Calculated properties

- CoPdSbAs (Pmm2), -1.2% isotropic strain within the (001) plane: r2SCAN longest distance from Pd to its first shell of neighbours 2.770 Å, strain normal to the (001) plane 1.428 %
- AgAl (R-3m), -3% uniaxial strain along [1-100]: PBEsol density of states within about 0.2 eV of the Fermi level 0.326 states/eV per atom, energy relative to the unstrained cell 1.433 meV/atom, uniaxial stress, positive in tension -1.602 GPa
- GeO2 (Pa-3): CHGNet 0.3.0+D3(BJ) (machine-learned potential) volume 8.9 Å³/atom; vs expt.: GeO2 (P42/mnm): volume 9.22 Å³/atom (diffraction)
- InGaAlAs3 (P3m1): SevenNet-0 (machine-learned potential) elastic constant C44 17.85 GPa, Poisson's ratio (Hill average) 0.317, Vickers hardness (empirical estimate) 3.329 GPa, longitudinal speed of sound in a polycrystal 4.173 km/s, transverse speed of sound in a polycrystal 2.161 km/s, elastic Debye temperature 244.4 K
- W5B2Si (I4/mcm): r2SCAN (remark: doubtful: it includes the strain energy of another functional's geometry) formation energy -0.27 eV/atom
- InGa2AlO6 (R3): PBEsol mean electron effective mass 0.24 m_e
- LaBN2 (P-1), +3% biaxial strain parallel to (010), zero out-of-plane strain: PBEsol mean electron effective mass 1.60 m_e
- YCd3 (Fm-3m), at p = 4 GPa: r2SCAN+rVV10 volume 21.2 Å³/atom; vs expt.: YCd3 (Fm-3m) at ambient pressure: volume 25.45 Å³/atom (diffraction)
- InAlO3 (Cm): PBEsol volume 11.1 Å³/atom
- CdSe (cadmium selenide) (Fm-3m): LDA bulk modulus 88 GPa; vs expt.: bulk modulus 74 GPa (6-coordinate, high-pressure phase)
- Sb2SeTe2, sheet: HSE06 electron affinity 4.34 eV
- BaSrCd4Si4 (Cm), +3% biaxial strain parallel to (001), zero out-of-plane strain: PBEsol energy relative to the unstrained cell 16.39 meV/atom, mean in-plane stress, positive in tension 3.636 GPa
- In2PSb (P3m1): vdW-DF-C09 volume 30.5 Å³/atom
- CdSnGe2O7 (C2), -1.6% isotropic strain within the (001) plane: r2SCAN calculated smallest direct gap 2.819 eV
- Hg4S3Se (C2/m): r2SCAN (remark: doubtful) formation energy -0.06 eV/atom
- ReMoS4 (P-6m2): PBE+D3(BJ) (remark: without LO-TO splitting) highest zone-center phonon frequency 453 cm-1
- 4H-germanium (P63/mmc), +1.5% isotropic strain within the (0001) plane: LDA lowest optical phonon at the zone centre (negative if imaginary) 49.69 cm⁻¹
- W2MoO9 (Cmmm), uniaxial strain ε = +1% along [010]: PBEsol volume 15.1 Å³/atom
- Al3AsSb2 (I-4m2): WC mean electron effective mass 0.13 m_e
- TaW3S8 (Cm), +2% isotropic strain within the (100) plane: GFN1-xTB (tight binding) volume 17.1 Å³/atom
- KYSn2O6 (Amm2), at 2.5 GPa: LDA hole mass (harmonic mean over directions) 1.573 m_e
- InAlN2 (P3m1), +0.75% uniaxial strain along [1-100]: PET-OMat-S (machine-learned potential) energy relative to the unstrained cell 0.495 meV/atom, uniaxial stress, positive in tension 1.593 GPa
- LaH2F (P6/mmm), uniaxial strain ε = -1% along [11-20]: WC volume 17.0 Å³/atom
- PbSi2N4 (Pm): PBEsol mean distance from the Pb site to its 4 nearest neighbours 2.121 Å